DFT results

According to PBEsol, orthorhombic titanium vanadium silicide TiVSi₄ [No. 38] (biaxially strained by +2.4% in the (010) plane) has an electronic density of states near the Fermi level (within about 0.2 eV) of 0.518 states/eV per atom and a half-trace of the in-plane stress tensor (compression negative) of 6.015 GPa. According to LDA, Mn2P2O7 [P21/c] (remark: not the ground state) has an atomic volume of 11 Å^3/atom. In experiments on Mn2P2O7 (C2/m), the volume is 11.45 Å³/atom (diffraction). At the LDA level, orthorhombic potassium aluminum zirconium oxide KAlZr₂O₆ [No. 38] shows an E_f of -3.1 eV/atom. According to PBE, monoclinic W-Ag compound W₃Ag [No. 10] (remark: without LO-TO splitting) has a highest optical phonon frequency at Γ of 201 cm⁻¹. At the GFN1-xTB (tight binding) level, monoclinic indium gallium aluminum nitride In₃Ga₂AlN₆ [No. 8] (+0.5% strain applied along the [001] axis) shows an atomic volume of 15 Å^3/atom. According to PBEsol, tetragonal GeSc₂Te₄ [No. 119] has an atomic volume of 28 Å^3/atom. According to PBE+D2, rhombohedral Co-Ni-Cu compound CoNi₂Cu [No. 160] has a magnetic moment of 0.7 μ_B/atom. At the AM05 level, NbVN2 [P3m1] (-1% biaxial strain in the (0001) plane) shows an electronic density of states near the Fermi level (within about 0.2 eV) of 0.359 states/eV per atom.